compound & symmetry & system & theory & result & measured \\
\hline
beryllium selenate & I-4 & lattice parameters set to BeSO$_{4}$ values & DFT (PBEsol) & shear modulus (Hill average) 27.53 GPa; Young's modulus (Hill average) 67.90 GPa; elastic constant C11 82.07 GPa; elastic constant C12 -2.18 GPa; elastic constant C13 41.02 GPa & - \\
NiFe2 & Fm-3m & - & MACE-MPA-0 (machine-learned potential) & shear modulus (Hill average) 15.91 GPa; Young's modulus (Hill average) 45.68 GPa; elastic constant C11 148.6 GPa; elastic constant C12 104.0 GPa; elastic constant C44 12.65 GPa & - \\
Cr6RuPdN2 & P4/mmm & - & SevenNet-l3i5 (machine-learned potential) & shear modulus (Hill average) 66.79 GPa; Young's modulus (Hill average) 185.2 GPa; elastic constant C11 431.4 GPa; elastic constant C12 185.4 GPa; elastic constant C13 206.3 GPa; elastic constant C33 391.6 GPa & - \\
Cu$_{3}$PSb & Pmm2 & - & DFT (PBE) & shear modulus (Hill average) 24.62 GPa; Young's modulus (Hill average) 66.82 GPa & - \\
GeSc2Te4 & R-3m & - & DFT-LDA & shear modulus (Hill average) 22.97 GPa; Young's modulus (Hill average) 57.27 GPa; elastic constant C11 83.90 GPa; elastic constant C12 21.40 GPa; elastic constant C13 19.37 GPa & - \\
HfSiC$_{2}$ & R3m & - & SevenNet-l3i5+D3(BJ) (machine-learned potential) & shear modulus (Hill average) 49.96 GPa; Young's modulus (Hill average) 136.0 GPa; elastic constant C11 278.1 GPa; elastic constant C12 117.7 GPa; elastic constant C13 90.04 GPa; elastic constant C33 313.5 GPa & - \\
stannous sulfide & Fm-3m & lattice parameters set to PbS values & DFT-LDA & shear modulus (Hill average) 31.72 GPa; Young's modulus (Hill average) 77.81 GPa; elastic constant C11 118.4 GPa; elastic constant C12 11.98 GPa; elastic constant C44 22.14 GPa; Poisson's ratio (Hill average) 0.227 & SnS (Pnma): shear modulus = 23.1 GPa (at room temperature, from the speeds of sound, on a sintered polycrystal); unstrained SnS (Pnma): Young's modulus = 39.6 GPa (ultrasonic pulse echo), Poisson's ratio = 0.37 (ultrasonic pulse echo) \\
CrMo$_{3}$N$_{4}$ & P-3m1 & - & MACE-MPA-0 (machine-learned potential) & shear modulus (Hill average) 191.8 GPa; Young's modulus (Hill average) 498.1 GPa; elastic constant C11 638.5 GPa; elastic constant C12 280.4 GPa; elastic constant C13 276.6 GPa; elastic constant C33 772.1 GPa & - \\
BiSb3S6 & R3m & - & PET-OMAD-S+D3(BJ) (machine-learned potential) & shear modulus (Hill average) 22.84 GPa; Young's modulus (Hill average) 58.92 GPa; elastic constant C11 85.68 GPa; elastic constant C12 30.75 GPa; elastic constant C13 33.83 GPa; elastic constant C33 58.20 GPa & - \\
h-boron nitride & P6$_{3}$/mmc & initial space group P63/mmc & rev-vdW-DF2 & shear modulus (Hill average) 92.92 GPa; Young's modulus (Hill average) 227.8 GPa; energy relative to the P-6m2 structure 2.37 meV/atom & Young's modulus = 84 GPa (hexagonal, ceramic, hot-pressed, parallel direction); BN (cubic, F-43m): shear modulus = 409 GPa \\
HoIr2Sn2 & I4/mmm & - & MACE-MPA-0 (machine-learned potential) & shear modulus (Hill average) 35.01 GPa; Young's modulus (Hill average) 96.56 GPa; elastic constant C11 148.4 GPa; elastic constant C12 113.8 GPa; elastic constant C13 120.5 GPa; elastic constant C33 217.4 GPa & - \\
AlGaInN$_{3}$ & P3m1 & - & DFT (PBEsol) & shear modulus (Hill average) 82.20 GPa; Young's modulus (Hill average) 212.1 GPa; elastic constant C11 295.8 GPa; elastic constant C12 104.7 GPa; elastic constant C13 88.91 GPa & - \\
barium indium tantalate & P4/mmm & - & DFT (PBE) & shear modulus (Hill average) 79.00 GPa; Young's modulus (Hill average) 198.4 GPa; elastic constant C11 278.9 GPa; elastic constant C12 86.23 GPa; elastic constant C13 75.16 GPa & - \\
Ag$_{4}$Te$_{3}$ & R-3m & - & PET-OMat-S (machine-learned potential) & shear modulus (Hill average) 10.28 GPa; Young's modulus (Hill average) 29.10 GPa; elastic constant C11 70.23 GPa; elastic constant C12 54.07 GPa; elastic constant C13 49.55 GPa; elastic constant C33 70.11 GPa & - \\
AlCoPtNi & Pmm2 & - & EAM (force field) & shear modulus (Hill average) 46.78 GPa; Young's modulus (Hill average) 127.4 GPa; Poisson's ratio (Hill average) 0.361; longitudinal speed of sound in a polycrystal 4.470 km/s; transverse speed of sound in a polycrystal 2.083 km/s; elastic Debye temperature 296.4 K & - \\
Fe5Co2Ni3 & P2/m & - & MEAM (force field) & shear modulus (Hill average) 50.92 GPa; Young's modulus (Hill average) 140.9 GPa; Poisson's ratio (Hill average) 0.384; longitudinal speed of sound in a polycrystal 5.705 km/s; transverse speed of sound in a polycrystal 2.479 km/s; elastic Debye temperature 369.4 K & - \\